Simulation summary

| Formula | Symmetry | Case | observed | Theory | Remark | Result |
|---|---|---|---|---|---|---|
| CoMoTiZr | No. 99 | - | - | r2SCAN | - | electronic DOS in a window of about ±0.2 eV centered on the Fermi energy 0.828 states/eV per atom; mean Fermi speed 3.493 10⁵ m/s; spin polarisation of the electronic states near the Fermi level -6.25 %; highest spin magnetic moment among all atomic sites 1.216 Bohr magnetons |
| ordered Tl2Se2.5Te0.5 | No. 87 | pressurized to 2 GPa | - | HSE06 | - | electronic DOS in a window of about ±0.2 eV centered on the Fermi energy 0.404 states/eV per atom |
| Co3Fe2Mn4 | No. 12 | cell parameters taken from Fe2Co3Pt4 | - | PBEsol | - | electronic DOS in a window of about ±0.2 eV centered on the Fermi energy 1.574 states/eV per atom; spin polarisation of the electronic states near the Fermi level 6.68 %; highest spin magnetic moment among all atomic sites 3.080 Bohr magnetons |
| C4VWZr2 | No. 166 | - | - | PBEsol | - | electronic DOS in a window of about ±0.2 eV centered on the Fermi energy 0.382 states/eV per atom |
| CuHf2Sb3 | P-4m2 | - | - | AM05 | doubtful: the k-mesh, or the interpolation on it, may be too coarse | electronic DOS in a window of about ±0.2 eV centered on the Fermi energy 0.550 states/eV per atom |
| ordered PdGe0.5Si0.5 | No. 4 | cell parameters taken from Ni2GeSi | - | LDA | - | electronic DOS in a window of about ±0.2 eV centered on the Fermi energy 0.265 states/eV per atom |
| Au4Pt4Zr | No. 139 | - | - | MS-B86bl | - | electronic DOS in a window of about ±0.2 eV centered on the Fermi energy 0.288 states/eV per atom |
| Al2GeLa2Pb3 | No. 156 | +1.6% uniaxial strain parallel to [11-20] | - | HSE06 | - | electronic DOS in a window of about ±0.2 eV centered on the Fermi energy 0.417 states/eV per atom; energy difference ΔE with respect to the unstrained lattice 1.435 meV atom⁻¹; σ (uniaxial, tension positive) 0.960 GPa |
| TiPdAu6 | C2/m | +2% uniaxial strain along [100], other dimensions held | - | r2SCAN | - | electronic DOS in a window of about ±0.2 eV centered on the Fermi energy 0.570 states/eV per atom; σ (uniaxial, tension positive) 3.823 GPa |
| CdK2 | No. 191 | - | - | PBEsol | - | electronic DOS in a window of about ±0.2 eV centered on the Fermi energy 0.774 states/eV per atom; mean Fermi speed 5.516 10⁵ m/s; Voigt–Reuss–Hill shear modulus 1.55 GPa; polycrystalline Young's modulus (Hill) 4.36 GPa; C11 10.67 GPa; C12 9.40 GPa |
| CoRh | No. 62 | - | - | r²SCAN+SOC | - | electronic DOS in a window of about ±0.2 eV centered on the Fermi energy 0.768 states/eV per atom; highest spin magnetic moment among all atomic sites 2.094 Bohr magnetons; largest single-atom μ_orb (magnitude) 0.097 Bohr magnetons |
| YSi2 | P6/mmm | - | - | BLYP | - | electronic DOS in a window of about ±0.2 eV centered on the Fermi energy 0.610 states/eV per atom; mean Fermi speed 6.613 10⁵ m/s |
| AsSSc3Se | No. 44 | under biaxial strain of -1.5% in the (001) plane | - | HSE12s | - | electronic DOS in a window of about ±0.2 eV centered on the Fermi energy 0.351 states/eV per atom |
| PdCuSn4 | P4/mmm | - | - | HSE06 | - | electronic DOS in a window of about ±0.2 eV centered on the Fermi energy 0.330 states/eV per atom |
| Au2In2Bi | P3m1 | - | - | WC | - | electronic DOS in a window of about ±0.2 eV centered on the Fermi energy 0.430 states/eV per atom |
| Mo6NiGa | Pm-3 | - | - | LDA | - | electronic DOS in a window of about ±0.2 eV centered on the Fermi energy 0.699 states/eV per atom |
| Sb2Ga2SSe5 | P-3m1 | +1% uniaxial strain along [11-20] | - | PBEsol+D3(BJ) | - | electronic DOS in a window of about ±0.2 eV centered on the Fermi energy 0.180 states/eV per atom |
| AlV3 | No. 63 | - | - | LDA | - | electronic DOS in a window of about ±0.2 eV centered on the Fermi energy 0.777 states/eV per atom |
| NbCu3 | Fm-3m | - | - | PBEsol+SOC | - | electronic DOS in a window of about ±0.2 eV centered on the Fermi energy 0.374 states/eV per atom |
| Ir2TiVY | No. 119 | - | - | r2SCAN | - | electronic DOS in a window of about ±0.2 eV centered on the Fermi energy 0.717 states/eV per atom |
| GdGe2In4Ni | No. 166 | - | - | PBEsol | - | electronic DOS in a window of about ±0.2 eV centered on the Fermi energy 0.231 states/eV per atom; spin polarisation of the electronic states near the Fermi level 7.86 %; highest spin magnetic moment among all atomic sites 6.743 Bohr magnetons |
| Mn3RhTi4 | No. 123 | - | - | PBEsol | - | electronic DOS in a window of about ±0.2 eV centered on the Fermi energy 0.827 states/eV per atom |
| Co4Fe5Ni | No. 123 | - | - | PBEsol | - | electronic DOS in a window of about ±0.2 eV centered on the Fermi energy 0.974 states/eV per atom; spin polarisation of the electronic states near the Fermi level -70.80 %; highest spin magnetic moment among all atomic sites 2.715 Bohr magnetons |
| Co2SnTi | No. 123 | under biaxial strain of -0.5% in the (001) plane | unstrained Co2SnTi (Fm-3m): ordered moment 1.03 μB (for Co, Moment per Co) | mBEEF | - | electronic DOS in a window of about ±0.2 eV centered on the Fermi energy 0.226 states/eV per atom; mean Fermi speed 5.275 10⁵ m/s; spin polarisation of the electronic states near the Fermi level 56.40 %; highest spin magnetic moment among all atomic sites 1.288 Bohr magnetons |
| AuCNb2 | No. 194 | under biaxial strain of +1% in the (11-20) plane | - | vdW-DF2 | - | electronic DOS in a window of about ±0.2 eV centered on the Fermi energy 0.559 states/eV per atom |
| AuHf4Pt3 | No. 6 | - | - | rMS-RPBEl | - | electronic DOS in a window of about ±0.2 eV centered on the Fermi energy 0.479 states/eV per atom |
| RuTi3 | No. 123 | - | - | r2SCAN | - | electronic DOS in a window of about ±0.2 eV centered on the Fermi energy 1.176 states/eV per atom; mean Fermi speed 2.818 10⁵ m/s; E − E(Immm) 47.99 meV atom⁻¹ |
| BiCd2Cs2Sb | No. 99 | - | - | TM | - | electronic DOS in a window of about ±0.2 eV centered on the Fermi energy 0.088 states/eV per atom |
| MnO6ReSr2 | No. 225 | pressurized to 8 GPa | - | LAK | doubtful | electronic DOS in a window of about ±0.2 eV centered on the Fermi energy 0.357 states/eV per atom; spin polarisation of the electronic states near the Fermi level -18.72 %; highest spin magnetic moment among all atomic sites 3.228 Bohr magnetons |
| W2MoCo3 | Pmm2 | - | - | HSE06 | - | electronic DOS in a window of about ±0.2 eV centered on the Fermi energy 0.615 states/eV per atom |
| HfPtSe2Te2 | No. 156 | cell parameters taken from TiPtSe2Te2 | - | r²SCAN+D3(BJ) | - | electronic DOS in a window of about ±0.2 eV centered on the Fermi energy 0.135 states/eV per atom |
| rock-salt InSe | No. 225 | pressurized to 1.5 GPa | - | HSE06 | - | electronic DOS in a window of about ±0.2 eV centered on the Fermi energy 0.427 states/eV per atom; mean Fermi speed 9.613 10⁵ m/s |